First-principles data

ZnTe [R3m] by DFT-r2SCAN => volume 28.2 Å³/atom; vs experimental value: ZnTe (F-43m): volume = 28.08 Å³/atom (diffraction)
cubic BaF2 [#225], at 6 GPa by GW (G0W0 from PBEsol) => calculated smallest direct gap 10.26 eV; vs experimental value: BaF2 (Fm-3m) at ambient pressure: smallest direct gap = 11.0 eV (far-UV reflectance)
LiZnN [#216], at 5 GPa by DFT-PBEsol (remark: without LO-TO splitting) => top optical phonon 505 cm-1
AuGa2 [#225], +3% uniaxial strain along [001] by CHGNet 0.3.0 (machine-learned potential) => energy relative to the unstrained cell 0.445 meV/atom, uniaxial stress, positive in tension 0.147 GPa
Ti2TaNbC4 [#123] by DFT-PBE => energy of formation -0.81 eV/atom
wurtzite InN [P63mc], at 1.5 GPa by TPSS => volume 15.8 Å³/atom; vs experimental value: InN (P63mc) at ambient pressure: volume = 15.39 Å³/atom (diffraction)
BaAgBi [#194] by optB88-vdW => volume 34.8 Å³/atom; vs experimental value: volume = 32.17 Å³/atom (293 K, diffraction)
zinc blende Si0.5Ge0.5 [#216], -1% biaxial strain in the (001) plane by PET-OMat-S (machine-learned potential) => energy relative to the unstrained cell 2.106 meV/atom, mean in-plane stress, positive in tension -1.489 GPa
beta-Sn, +3% biaxial strain in the (001) plane by DFT-r2SCAN => volume 28.7 Å³/atom; vs experimental value: unstrained Sn (I41/amd): volume = 27.06 Å³/atom (298 K, diffraction)
L12 Ti3Al [#221] by PET-OMAD-S (machine-learned potential) => transverse speed of sound in a polycrystal 3.194 km/s, elastic Debye temperature 421.2 K; vs experimental value: Ti3Al (P63/mmc): Debye temperature = 495 K (polycrystal, calorimetric, specific heat)
rock salt PbSe [#225], +4.5% uniaxial strain along [001], other dimensions held by SCAN => calculated band gap 0.65 eV; vs experimental value: unstrained PbSe (Fm-3m): band gap = 0.26 eV (295 K, optical absorption edge)
SrAgP [#194] by DFT-PBEsol => volume 22.5 Å³/atom; vs experimental value: volume = 23.09 Å³/atom (diffraction)
GaN, -1% biaxial strain in the (0001) plane by HSE06@PBE => calculated smallest direct gap 3.261 eV; vs experimental value: unstrained GaN (2H, P63mc): band gap = 3.4 eV
BeWO4 [#216] by SCAN (remark: doubtful) => hole mass (harmonic mean over directions) 2.263 m_e
CaO by rigid-ion Morse (force field) => volume 13.6 Å³/atom; vs experimental value: volume = 13.95 Å³/atom (298 K, diffraction)
Ba2HfO4 [I4/mmm] by HSE06@PBE => calculated band gap 4.97 eV